1. cubic Ti in Im-3m: GFN1-xTB (tight binding) volume 17.8 Å³ per atom; vs measured: volume = 17.68 Å³/atom (298 K, diffraction)